Computed values

formula & symmetry & system & method & remark & result & expt. \\
\hline
monoclinic Fe2Pd5 & C2/c & - & MACE-MPA-0 (machine-learned potential) & - & lowest zone-center optical phonon frequency (negative if imaginary) 75.63 cm-1 & - \\
tetragonal Sc3Co2Zn & P4/mmm & - & LDA & not the ground state; doubtful & V/N 15.1 Å3/atom & - \\
CuInSnTe4 & Imma & - & MACE-MPA-0 (machine-learned potential) & - & V/N 31.0 Å3/atom & - \\
trigonal GaAl5P6 & P31m & +0.5% strain applied along the [11-20] axis & PBEsol & - & average lateral strain -0.127 % & - \\
trigonal B4NP2As & P3m1 & - & TPSS & - & V/N 10.9 Å3/atom & - \\
cubic PtAu & Pm-3m & - & WC & - & DOS near E_F (about ±0.2 eV) 0.794 states/eV per atom; average Fermi velocity 4.290 10⁵ m/s & - \\
triclinic C8H5FN2O6 & P-1 & - & LDA & doubtful: it includes the strain energy of another functional's geometry & enthalpy of formation -0.45 eV atom⁻¹ & - \\
CoAg2AuIn2 & P3m1 & - & LDA & - & magnetic moment 0.19 μB per atom & - \\
rhombohedral MgScS2 & R-3m & - & HSE12s & - & lowest zone-center optical phonon frequency (negative if imaginary) 204.7 cm-1 & - \\
HgInPb & C2/m & - & HSE06 & - & DOS near E_F (about ±0.2 eV) 0.373 states/eV per atom & - \\
RbK4LiAs2 & R-3m & - & MACE-MPA-0 (machine-learned potential) & - & stiffness matrix element C44 3.89 GPa; Poisson's ratio (Voigt–Reuss–Hill average) 0.289; v_L (polycrystal) 3.167 km s⁻¹; v_t (polycrystal) 1.724 km s⁻¹; Debye characteristic temperature from elastic data 176.9 K & - \\
Ag2CoGeSe4 & Pmn21 & spins up-down-up-down & r²SCAN & - & largest atomic spin magnetic moment 2.329 Bohr magnetons; total energy relative to the calculation initialised with parallel magnetic moments -10.19 meV per Co atom & - \\
monoclinic RuNi2Cu3 & Pm & +2% isotropic strain within the (010) plane & MACE-MPA-0 (machine-learned potential) & - & V/N 12.3 Å3/atom & - \\
rhombohedral Nb2VN3 & R32 & +2.4% strain applied along the [1-100] axis & r²SCAN & - & DOS near E_F (about ±0.2 eV) 0.096 states/eV per atom; elastic strain energy 8.177 meV/atom; uniaxial stress (tension positive) 11.10 GPa & - \\
trirutile magnesium tantalate & - & +3% strain applied along the [110] axis & HSE06+BSE & - & refractive index at 589 nm including excitonic effects 2.318 & unstrained MgTa2O6 (P42/mnm): refractive index = 2.07 (in the basal plane, direct focusing in a polarizing microscope) \\
cubic CrZn3Se4 & P-43m & ferromagnetic (001) planes stacked antiferromagnetically & r²SCAN & - & DOS near E_F (about ±0.4 eV) 0.488 states/eV per atom; largest atomic spin magnetic moment 3.616 Bohr magnetons & - \\
C7H10O5 & P1 & - & evGW@r²SCAN & - & theoretical VBM–CBM gap 9.13 eV & - \\
triclinic Ga3BPAs2Sb & P1 & - & HSE12s & - & theoretical E_g^dir 1.110 eV & - \\
Pb4SnSe5 & R-3m & - & HSE06 & - & theoretical VBM–CBM gap 0.52 eV & - \\
Ni2In3Bi & Fmm2 & - & PBEsol & - & DOS near E_F (about ±0.2 eV) 0.494 states/eV per atom & - \\
MnFe11Pt4Pd2Ni2 & I4mm & - & r²SCAN & - & V/N 13.1 Å3/atom & - \\
SrTlO6Cl & P312 & - & MN15-L & doubtful & hole effective mass m_h* harmonically averaged over directions 6.529 m0 & - \\
orthorhombic Nb3VCr2Co2 & Cmmm & - & r²SCAN-L & - & DOS near E_F (about ±0.4 eV) 0.963 states/eV per atom & - \\
tetragonal AgNbWO6 & P-42_1m & - & PET-OMAD-S (machine-learned potential) & - & V/N 12.7 Å3/atom & - \\